Computed values

## (110)-oriented zincblende aluminium nitride surface, 6.2 Å slab
PBE results
ionization potential: 5.68 eV
observed: AlN (P63mc): ionisation energy = 9.5 eV (air-exposed epitaxial film, unchanged after sputter and anneal, synchrotron ARUPS)

## Ga2AlAs3 [Imm2], Te substituting for As (next to 1 Al and 3 Ga), under +0.75% of biaxial strain in the (001) plane, 1 in 15
PBEsol results
lattice constant a: 4.044 Å
lattice constant b: 12.12 Å
mean distance from the doped site to its 4 nearest neighbours: 2.693 Å
change in volume per atom: 1.521 %

## monoclinic WTi3Si8 [C2], neutral interstitial O, vs. pure elements, 36 atoms/cell
PBE results
remark: doubtful: it includes the strain energy of another functional's geometry
formation energy: -0.27 eV

## Rb4SeS [P4/mmm]
PBEsol results
volume: 39.8 Å³ per atom

## (11-20)-oriented wurtzite boron monophosphide surface, 6.3 Å slab
LDA results
ionization potential: 5.81 eV

## low cristobalite (silicon(IV) oxide), (001) slab, 15.5 Å slab
PBEsol results
calculated smallest direct gap: 3.962 eV
observed: bulk SiO2 (P42/mnm): optical gap = 8.75 eV (single crystal, 290 K, optical absorption threshold)

## tetragonal bismuth(III) oxyiodide
GLLB-SC results
remark: doubtful
hole mass (harmonic mean over directions): 0.650 m_e

## trigonal WSeTe [P-3m1]
PET-OMat-S+D3(BJ) (machine-learned potential) results
volume: 22.2 Å³ per atom

## monoclinic SnVS2Se2 [Pm]
PBE+D3(BJ) results
lattice constant a: 5.700 Å
lattice constant b: 3.463 Å
lattice constant c: 6.482 Å
density: 5.085 g/cm³
mean distance to the nearest neighbour: 2.448 Å
β of the conventional cell: 91.83 °

## Ga3AlP2As2 [Pm]
PBEsol results
calculated band gap: 1.21 eV

## triclinic ordered RbH2Zn0.5Cd0.5OI3 [P1]
LDA results
hole mass (harmonic mean over directions): 0.833 m_e

## vacancy-ordered double perovskite rubidium hexaiodoplatinate(IV)
PBEsol results
longitudinal speed of sound in a polycrystal: 1.940 km/s
transverse speed of sound in a polycrystal: 1.027 km/s
elastic Debye temperature: 101.3 K

## (010)-oriented orthorhombic PtHfSi2 surface [Pmn21], 22.8 Å slab
PBEsol results
surface energy: 2.03 J/m²

## rhombohedral ordered CdS0.25Se0.75 [R3m], Bi atom occupying a Cd lattice site (site 2 of 4), substituted fraction x = 1/16
PBEsol results
lattice constant a: 4.300 Å
lattice constant c: 41.69 Å
mean distance from the doped site to its 4 nearest neighbours: 2.801 Å
change in volume per atom: 1.737 %

## (100)-oriented orthorhombic ordered Ge0.25Si0.75 surface [Fmm2], slab thickness 9.7 Å, H-passivated
LDA results
electron affinity: 3.52 eV

## orthorhombic Co3Fe [Pmmm]
MACE-MPA-0 (machine-learned potential) results
volume: 11.3 Å³ per atom